At the r²SCAN+U level, Mg3Mn5O16B4 (space group P1, #1) shows a ⟨q_Bader⟩(Mg) of 1.77 e, a ⟨q_Bader⟩(Mn) of 1.79 e, a ⟨q_Bader⟩(B) of 2.41 e and a ⟨q_Bader⟩(O) of -1.49 e. At the r2SCAN level, Ti3Ga5 (space group Pmmm) (remark: metallic, and in good metals electrons carry most of the heat) shows a bulk modulus divided by modulus of rigidity of 1.54, a longitudinal sound velocity of 5.76 km s⁻¹, a transverse speed of sound of 3.39 km s⁻¹, a vm of 3.76 km s⁻¹, a θ_Debye of 450 K and a glass limit of κ_lat of 1.1 W/mK. According to r²SCAN+SOC, K2HgSnI4 (space group C2/m) has a VB spin splitting of 0.00 meV, a valence-band spin-splitting coefficient α of 0.00 eV Å, a conduction-band spin splitting of 0.00 meV and a spin-splitting coefficient αCB of 0.00 eV Å. At the r2SCAN level, full-Heusler SnNi2Lu shows a volume per atom of 16 A^3/atom. In the lab, SnNi2Lu (Fm-3m) shows a volume of 15.97 Å³/atom (diffraction). According to r2SCAN, SnCu2Pa (space group P6_3/mmc, #194) has a per-atom electron population of the occupied Sn(5s) states of 1.3, an occupied Sn 5s band centre relative to EF of -8.06 eV, a per-atom electron population of the occupied Sn(5p) states of 3.0 and an occupied Sn 5p band centre relative to EF of -3.04 eV. At the r2SCAN level, SnIn2Ir (space group Cmcm, #63) shows a plasma energy of 4.06 eV, a root-mean-square Fermi velocity of 6.36 ×10⁵ m/s, a ρ0 × λ of 20.1 ×10⁻¹⁶ Ω m², a lowest Drude plasma frequency of 3.60 eV, a maximum plasma frequency of 4.56 eV and a resistivity–mean free path product along the best axis of 17.0 ×10⁻¹⁶ Ω m². According to r²SCAN+U, Cr5O8 (space group C2/m, #12) has a volume per atom of 10 A^3/atom. At the r2SCAN level, Pt2La3P4 (space group C2/m, #12) shows an unscreened Drude plasma frequency ħω_p of 2.80 eV, a lowest principal unscreened plasma frequency of 2.39 eV, a position of the lowest plasmon resonance of 14.91 eV, a percentage of solar radiation absorbed by an opaque slab of 51 %, a visible light transmittance of a 10 nm film of 33 % and a hyperbolic bandwidth of 0.00 eV.